{"formula": "CoRh4Al5", "sg": "P4/m", "xc": "PBEsol", "lowest optical phonon at the zone centre (negative if imaginary) [cm⁻¹]": 139.2, "resistivity from phonons at 300 K (in the basal plane) [μΩ cm]": 5.935, "resistivity from phonons at 300 K (along c) [μΩ cm]": 5.638, "electron-phonon coupling constant λ": 0.100, "electrons' mean free path at 300 K [nm]": 47.31}
{"formula": "Ge3Sn6C", "sg": "R3m", "xc": "rev-vdW-DF2", "density of states within about 0.2 eV of the Fermi level [states/eV per atom]": 0.149}
{"formula": "Al4GaInPd4", "sg": "C2/m", "case": "-2% uniaxial strain along [001]", "xc": "HSE06", "volume [Å³/atom]": 16.6}
{"formula": "NaCsSeF6", "sg": "P312", "xc": "PBEsol", "bulk modulus [GPa]": 20}
{"formula": "Hf2Ca3O7", "sg": "I4/mmm", "xc": "HSE06", "calculated band gap [eV]": 5.12}
{"formula": "In4AsPSb2", "sg": "I-4", "case": "+2% uniaxial strain along [001]", "xc": "r2SCAN", "lattice constant a [Å]": 6.243, "lattice constant c [Å]": 12.76, "density [g/cm³]": 5.402, "mean distance to the nearest neighbour [Å]": 2.658, "shortest distance from P to its first shell of neighbours [Å]": 2.589, "longest distance from P to its first shell of neighbours [Å]": 2.589}
{"formula": "ordered In0.2Al0.8P", "sg": "I-4m2", "xc": "HSE06", "lowest optical phonon at the zone centre (negative if imaginary) [cm⁻¹]": 74.61}
{"formula": "Zr2Hf", "sg": "P6/mmm", "xc": "LDA", "volume [Å³/atom]": 21.2}
{"formula": "VCr3S6", "sg": "R-3", "measured": "V0.25Cr0.75S1.5 (alloy, R-3): saturation moment per atom = 0.092 μB (5 K, SQUID)", "xc": "GAM", "remark": "not the ground state", "net magnetic moment [μB/atom]": 1.10}
{"formula": "NiNdSi3", "sg": "I4mm", "xc": "r2SCAN", "volume [Å³/atom]": 16.3}
{"formula": "IrVGe", "sg": "F-43m", "case": "on the lattice of VCoGe", "xc": "optB86b-vdW", "calculated band gap [eV]": 0.18}
{"formula": "VGaFe2", "sg": "P4/mmm", "case": "on the lattice of VGaRu2", "xc": "LAK", "remark": "doubtful", "net magnetic moment [μB/atom]": 0.86}